crystal & symmetry & case & theory & remark & result & measured \\
\hline
HfO2 & Pbcn & - & DFT (r2SCAN) & - & volume per atom 12.2 Å3/atom & HfO2 (P21/c): volume 11.53 Å³/atom (diffraction) \\
Cu2CoSbO5 & C2/c & - & r2SCAN+U+rVV10 & - & volume per atom 12.2 Å3/atom & - \\
AlSi & I4/mmm & - & DFT (r2SCAN) & - & magnetic moment 0.00 Bohr magnetons per atom & - \\
MoPNSe3 & C2/m & - & r2SCAN+rVV10 & - & volume per atom 19.7 Å3/atom & - \\
Ba2MgIrO6 & P6_3mc & (10-10)-oriented surface & DFT (r2SCAN) & - & E_surf 0.84 J/m^2 & - \\
Pt3Hg2Se2 & R-3m & - & a Pourbaix diagram (r2SCAN, with tabulated energies of ions and oxides) & - & proportion of atoms other than O and H forming aqueous or gaseous species at 0.8 V and pH 1 29 %; PBR based on oxygen-containing solid products (pH 1, 0.8 V) 0.0; Gibbs free energy relative to the stable Pourbaix phases at 0.8 V and pH 1 0.03 eV per atom & - \\
Ca2Fe3RuSi4 & P1 & (11-1)-oriented surface & DFT (r2SCAN) & - & E_surf 1.40 J/m^2 & - \\
Ti4MnGaAl2 & Pmmm & - & DFT (r2SCAN) & - & magnetic moment 0.03 Bohr magnetons per atom & - \\
TiRuTeO7 & C222_1 & - & r2SCAN+rVV10 & - & max. atomic moment 0.98 Bohr magnetons; magnetisation μ0M 0.00 T; magnetic energy difference ΔE = E_other − EFM (lowest-energy other order) -192.4 meV per magnetic atom & - \\
Si2BAs & P-42c & - & HSE06 with spin-orbit coupling & - & spin–orbit lowering of the HSE06 gap Eg 0.00 eV & - \\
Ti5O8 & Cmcm & - & r2SCAN+U & - & shear modulus 60 GPa; Young's modulus 158 GPa & - \\
Mn2Al9 & Amm2 & - & DFT (r2SCAN) & - & mass density 3.58 g/cm3; decomposition energy (negative if stable) 33 meV/atom; crystal binding energy relative to isolated atoms 3.66 eV per atom; electronic density of states at the Fermi level N(EF) 0.32 per eV per atom & - \\
W9Si & P4_2/mmc & - & DFT (r2SCAN) & - & mass density 17.79 g/cm3; decomposition energy (negative if stable) 146 meV/atom; crystal binding energy relative to isolated atoms 7.54 eV per atom; electronic density of states at the Fermi level N(EF) 0.59 per eV per atom & - \\
Sr2CuNiCoFeN4 & P1 & - & DFT (r2SCAN) & - & volume per atom 13.9 Å3/atom & - \\
Zr3Pt4Sb4 & Cm & - & HSE06 with spin-orbit coupling & - & difference between the direct and fundamental band gaps (HSE06+SOC) 0.19 eV; spin–orbit lowering of the HSE06 gap Eg 0.07 eV & - \\
VNiSi2 & Pbam & - & DFT (r2SCAN) & - & ΔHf -0.48 eV per atom & - \\
Cr6B & P42/nmc & - & DFT (r2SCAN) & - & max. atomic moment 2.45 Bohr magnetons; magnetisation μ0M 0.00 T; modulus of the electron spin polarization P(EF) 0.00 % & - \\
HfTa3Mn3Fe4Zn & P3m1 & pair: Fe Mn & a learned potential & - & lowest energy to swap two atoms with a machine-learned force field (MLFF-optimized cells, not reoptimized by DFT) 0.02 eV; lowest alternative site-ordering energy with the crystal as zero, by MLIP on cells optimised with the MLIP and not DFT (smallest cells, or any cell when clearly below zero) 1 meV/atom & - \\
Ga2V4S7 & C2/m & - & DFT (r2SCAN) & - & volume per atom 18.4 Å3/atom & - \\
FeB3 & Pmn2_1 & - & DFT (r2SCAN) & - & volume per atom 7.4 Å3/atom & - \\
Mg5VO6 & C2/m & - & DFT (r2SCAN) & - & ΔHf -2.83 eV per atom & - \\
PtAlNbO6 & P2/m & - & DFT (r2SCAN) & - & volume per atom 10.3 Å3/atom & - \\
MgRu2Se5 & Cmc2_1 & - & r2SCAN+rVV10 & - & ΔHf -0.51 eV per atom & - \\
Co3Ni4Cu & P4/mmm & - & DFT (r2SCAN) & the magnetic order is undecided & magnetic moment 1.02 Bohr magnetons per atom & - \\
WNi & P4/nmm & - & DFT (r2SCAN) & - & magnetic moment 0.00 Bohr magnetons per atom & - \\
BaY2TiO6 & Pnma & - & DFT (r2SCAN) & - & ΔHf -3.59 eV per atom & - \\
TaB6 & P-3m1 & - & DFT (r2SCAN) & - & volume per atom 8.7 Å3/atom & - \\
HgCd3Te4 & I-42m & - & r2SCAN+rVV10 & - & magnetic moment 0.00 Bohr magnetons per atom & - \\
TiFeAl2 & I4/mmm & (111) surface & DFT (r2SCAN) & perhaps lowered by a distortion & E_surf 1.58 J/m^2 & - \\
Co3Ge & Pm-3m & - & DFT (r2SCAN) & - & max. atomic moment 1.64 Bohr magnetons; magnetisation μ0M 0.00 T; modulus of the electron spin polarization P(EF) 0.00 % & - \\
Mn2GeTaSe6 & R-3 & - & r2SCAN+rVV10 & - & max. atomic moment 4.37 Bohr magnetons; magnetisation μ0M 0.00 T; magnetic energy difference ΔE = E_other − EFM (lowest-energy other order) -45 meV per magnetic atom & - \\
Fe7Co10SnGe2 & I4/mmm & - & DFT (r2SCAN) & - & bulk modulus 193 GPa & - \\